Simulation summary

We ran DFT-PBEsol on Ni3Ag3Sn2 (Pm) (+3% biaxial strain in the (001) plane) and found that its electronic DOS in a window of about ±0.2 eV centered on the Fermi energy is 0.532 states/eV per atom, its strain energy is 16.09 meV atom⁻¹ and its ⟨σ∥⟩ (tension positive) is 5.336 GPa.
We ran DFT-PBEsol on 4H-Ge (+2.25% biaxial strain in the (10-10) plane) and found that its ⟨σ∥⟩ (tension positive) is 3.234 GPa.
We ran DFT-r2SCAN on tetragonal GeSn4S2Te3 (I4mm) and found that its E_f is -0.22 eV/atom.
When GeSb2Se2Te2 (I-4m2) (at 4 GPa) is calculated with DFT-r2SCAN, the relative volume change is -6.667 %.
When hcp Mo is calculated with MS2, the volume is 15.9 Å³/atom. In experiments on Mo (Im-3m), the volume is 15.59 Å³/atom (diffraction).
We ran DFT-PBEsol on orthorhombic MnNbGa2 (Pmn21) (remark: not the ground state) and found that its E_f is -0.17 eV/atom.
When cubic Li2AgPd (Fm-3m) is calculated with DFT-PBE (remark: doubtful), the Fermi velocity averaged over the Fermi surface is 9.415 10⁵ m/s.
We ran DFT-PBE on zinc-blende AlSb (+1.6% uniaxial strain along [110], other dimensions held) and found that its lowest optical-branch frequency at the BZ center (negative for an imaginary mode) is 297.4 1/cm.